With DFT (r2SCAN), we obtain for CaMg4Pb2Ge [Amm2] a volume of 27 A^3/atom. With DFT (r2SCAN), we obtain for LiSnSb (lithium tin antimonide) [R3m, rhombohedral] a volume of 27 A^3/atom. Calculations on SSe3SiSr2 [P2_1, monoclinic] with DFT (r2SCAN) yield a volume of 27 A^3/atom. Calculations on Cs2AgGaF6 [Fm-3m] with r2SCAN+rVV10 yield a volume of 17 A^3/atom. With r2SCAN+rVV10, we obtain for ordered BiI0.5Br0.5 [C2/m, monoclinic] a volume of 37 A^3/atom. Calculations on InAlSb2 [P3m1] with r2SCAN+rVV10 yield a volume of 32 A^3/atom. Calculations on β-BaO8P2Zr with r2SCAN+rVV10 yield a volume of 15 A^3/atom. Calculations on B2Li2O10Si3 [I-42d, tetragonal] with DFT (r2SCAN) yield a volume of 10 A^3/atom. Calculations on intermetallic Y3Pa2Ir3 [P6_3/mcm, hexagonal] with DFT (r2SCAN) yield a volume of 23 A^3/atom. With DFT (r2SCAN), we obtain for Th3Al2C4 (thorium aluminum carbide) [P2/m, monoclinic] a volume of 17 A^3/atom. Calculations on ScPtP [Pnma] with DFT (r2SCAN) yield a volume of 16 A^3/atom. Calculations on Li11Cu7Sb2 (lithium copper antimonide) [P-3m1, trigonal] with DFT (r2SCAN) yield a volume of 15 A^3/atom. Calculations on Ba2HfNbO6 [P4/mmm] with r2SCAN+rVV10 yield a volume of 14 A^3/atom. With r2SCAN+rVV10, we obtain for Na2IBr [R-3m] a volume of 29 A^3/atom. With hybrid DFT (HSE06), we obtain for C4K2N4Pd [P2_1/c, monoclinic] a volume of 21 A^3/atom. When C4K2N4Pd (P21/c) is measured, the volume is 20.44 Å³/atom (diffraction). Calculations on BH4I3Sr2 [R3m, rhombohedral] with DFT (r2SCAN) yield a volume of 26 A^3/atom. Calculations on Hg(IO3)2 [P21] with r2SCAN+rVV10 yield a volume of 16 A^3/atom. Measurements on Hg(IO3)2 (P21) find a volume of 15.78 Å³/atom (diffraction). Calculations on Cd4PdS4 (cadmium palladium sulfide) [P-43m, cubic] with DFT (r2SCAN) yield a volume of 24 A^3/atom. With r2SCAN+rVV10, we obtain for Lu3As2Te [Immm] a volume of 24 A^3/atom. Calculations on RbBr3 (rubidium bromide) [P4/mmm, tetragonal] with r2SCAN+rVV10 yield a volume of 41 A^3/atom. Calculations on Ac2PtHg4In4 [P4/mmm] with DFT (r2SCAN) yield a volume of 27 A^3/atom. With DFT (r2SCAN), we obtain for Br2Li3N3 [C2, monoclinic] a volume of 19 A^3/atom. With vdW-DF3-opt2, we obtain for RbPtSi (rubidium platinum silicide) [P4/nmm, tetragonal] a volume of 32 A^3/atom. With DFT (r2SCAN), we obtain for K3(N3)2Cl [P4/mmm] a volume of 19 A^3/atom.